When the (1 1 0) surface plane of Ba2Sn (Fm-3m, no. 225) is calculated with r2SCAN+rVV10, the surface energy is 0.52 J/m2.
We ran r²SCAN on AlSbO4 (I41md) (temperature: 300) and found that its lattice thermal conductivity in its best direction at 300 K by the Boltzmann equation in r2SCAN is 31.24 W/(m K), its mean lattice thermal conductivity with one isotope of each element at 300 K by the Boltzmann equation in r2SCAN is 28.78 W/(m K), its share of the heat-carrying phonons' scattering that is by four-phonon collisions at 300 K by the Boltzmann equation in r2SCAN is 1.8 %, its free path beyond which half of the heat is carried at 300 K by the Boltzmann equation in r2SCAN is 81.5 nm, its lattice thermal conductivity along a at 300 K by the Boltzmann equation in r2SCAN is 27.24 W/(m K) and its lattice thermal conductivity along b at 300 K by the Boltzmann equation in r2SCAN is 27.24 W/(m K).
When Ti2PoO6 (Pbcn) is calculated with r2SCANh, of the electrons alone, at long wavelengths, the refractive index is 2.562 and the birefringence is 0.142.
We ran r2SCAN with the coupling to phonons on LiBaC12 (P6/mmm, no. 191) (spin-orbit: if heavy) and found that its Sommerfeld coefficient γ in r2SCAN, with any correction for spin-orbit coupling is 9.10 mJ/(mol K²).
When SnPo (R3m, no. 160) is calculated with r2SCAN+rVV10, the volume is 34.3 Å³/atom.
When Cd3MnO4 (Pm-3m) is calculated with r2SCAN+U, the net moment is 0.00 μB/atom.
We ran r²SCAN on VMnCo4Ge2 (P4/mmm, no. 123) and found that its energy of formation is -0.28 eV/atom.
When Pb3BiAuS5 (Cm, no. 8) is calculated with rev-vdW-DF2, the density is 7.53 g/cm³ and the energy above competing phases is 42 meV/atom.
We ran r²SCAN on LaAgTi2O6 (R32, no. 155) and found that its density is 6.25 g/cm³, its energy above competing phases is 46 meV/atom and its cohesive energy is 6.30 eV/atom.
When the (10-10) surface plane of VO (vanadium(II) oxide) (P63/mmc, no. 194) is calculated with r²SCAN, the surface energy is 1.84 J/m2.
When Cs2RbHf3Ge3SbO16 (Cmc21, no. 36) is calculated with r2SCANh, the electronic permittivity is 2.48, the lowest optical vibration at Γ is 25 cm⁻¹ and the highest vibration at Γ, with the longitudinal shift is 885 cm⁻¹.
We ran r2SCAN+U on CsCuO (I41/acd) and found that its shear modulus is 11 GPa and its Young's modulus is 28 GPa.
When Cs3ZrTeI5 (Cmmm) is calculated with r2SCAN+rVV10, the volume is 47.2 Å³/atom.
When Y3Al5Si (P-62m, no. 189) (spin-orbit: if heavy) is calculated with linear response in r2SCAN, the electron-phonon coupling λ in r2SCAN, with any correction for spin-orbit coupling is 0.32.
When Cr3Si-type Nb3Sb is calculated with PBEsol, the energy of formation is -0.34 eV/atom.
We ran r2SCAN+U, of the electrons alone, at long wavelengths on GaVO4 (gallium orthovanadate) (Cmcm, no. 63) and found that its birefringence is 0.094 and its refractive index is 2.034.
When beta-gallium monosulfide is calculated with r2SCAN+rVV10, the energy of formation is -0.77 eV/atom. As measured, GaS (P63/mmc) has a formation enthalpy of -1.01 eV/atom (298 K, combustion calorimetry).
We ran ensemble Monte Carlo (on r2SCAN's valleys corrected by HSE06) on MgHgSn2P4 (I-4, no. 82) (bands: hse06, direction: fastest, kelvin: 300, field: 100, length: 50) and found that its mean velocity of electrons over their first 50 nm at 100 kV/cm is 4.37 10⁷ cm/s and its electron mobility along the field by Monte Carlo is 3100 cm²/(V s).
When K2CuCdSiAs3 (Pm, no. 6) is calculated with r2SCAN with independent particles and HSE06's gap, the spread of the onset of absorption between polarisations is 1.52 eV, the electronic permittivity by independent particles is 8.56, the limiting solar efficiency of a film 500 nm thick is 18.7 % and the absorption coefficient at 589 nm is 24.43 per μm.
We ran r2SCAN+U on tetragonal yttrium oxide fluoride (P4/nmm, no. 129) and found that its theoretical band gap is 5.59 eV. In experiments on YOF (R-3m), the band gap is 7.2 eV (powder).
When hexagonal tungsten mononitride (P-6m2, no. 187) is calculated with r²SCAN, the theoretical band gap is 0.00 eV.
When Hf2InP (P63/mmc) (spin-orbit: if heavy) is calculated with the Boltzmann equation for a metal (on r2SCAN's electron-phonon coupling, with PBEsol's spin-orbit correction), the phonon-limited resistivity at 300 K is 31.03 μΩ cm, the phonon-limited resistivity at 300 K along the best direction in r2SCAN, with any correction for spin-orbit coupling is 23.38 μΩ cm, the ratio of the highest to the lowest resistivity by direction in r2SCAN, with any correction for spin-orbit coupling is 1.59, the mean free path of electrons at 300 K in r2SCAN, with any correction for spin-orbit coupling is 9.9 nm, the Drude lifetime of the electrons at 300 K in r2SCAN, with any correction for spin-orbit coupling is 17.3 fs and the resistivity at 300 K of a square wire 8 nm wide in r2SCAN, with any correction for spin-orbit coupling is 37.1 μΩ cm.
We ran Boltzmann equation in r2SCAN on Ba2SiSb4 (Cm, no. 8) (remark: without scattering by electrons; metallic, and in good metals electrons carry most of the heat; the lattice part leaves out scattering by electrons, so may be too high) and found that its ratio of the best direction's lattice thermal conductivity to the worst's at 300 K by the Boltzmann equation in r2SCAN is 2.42, its lattice thermal conductivity in its worst direction at 300 K by the Boltzmann equation in r2SCAN is 0.99 W/(m K) and its mean lattice thermal conductivity at 300 K by the Boltzmann equation in r2SCAN is 1.73 W/(m K).
We ran r2SCAN+rVV10 on the (20-1) surface of C14H24 (C2/m) and found that its surface energy is 0.10 J/m2.